Computed values

With r²SCAN, we obtain for ScCoGa5 [P4/mmm] a density of 6.81 g/cm³, an energy above competing phases of -22 meV/atom, a cohesive energy of 3.71 eV/atom and a states at Fermi level of 0.29 per eV per atom.
With r²SCAN, we obtain for Na4Hf3Ti9N16 [P1] a volume of 10.9 Å³ per atom.
With HSE06, we obtain for Mg25Al2O28 [R-3m] a calculated band gap of 6.45 eV.
With HSE06, we obtain for Ga7AlSb8 [F-43m] a calculated band gap of 0.93 eV.
With r²SCAN, we obtain for Ti3Fe9Al4 [P4/mmm] an energy of formation of -0.22 eV per atom.
With PBEsol, we obtain for the B2 TiRe(221) surface a work function of 4.24 eV.
Calculations on K2H2C(OH)2 [P-1] with r2SCAN+rVV10 yield a net moment of 0.00 μB per atom.
With HSEsol, we obtain for elpasolite cesium silver indium chloride a net moment of 0.00 μB per atom.
With HSE06, we obtain for X2 phase yttrium orthosilicate a calculated least direct gap of 6.48 eV, a density of 4.41 g/cm³ and an energy above competing phases of -34 meV/atom. Measurements on it find an optical gap of 6.69 eV (8 K) and a density of 4.44 g/cm³ (single crystal, X-ray density, X-ray diffraction).
Calculations on the Co3Ru(0001) surface [P-6m2] with r²SCAN yield a surface energy of 2.23 J/m².
Calculations on titanium monosilicide [P213] with r²SCAN yield an energy of formation of -0.47 eV per atom. Experiment gives TiSi (Pnma) a formation enthalpy of -39.2 kcal/mol (298 K).
Calculations on the Nb5S8F2(0001) surface [R3m] with r2SCAN+rVV10 yield a surface energy of 0.07 J/m².
Calculations on Nb2CrBC2 [Cmcm] with r²SCAN yield a bulk modulus of 288 GPa.
Calculations on the AgCu3I4(210) surface [Pmn21] with r²SCAN yield a surface energy of 0.11 J/m².
Calculations on VIrGe [F-43m] with r²SCAN yield a volume of 16.2 Å³ per atom.
Calculations on Ca2MnCr2VO8 [Pc] with r2SCAN+U yield a bulk modulus of 183 GPa.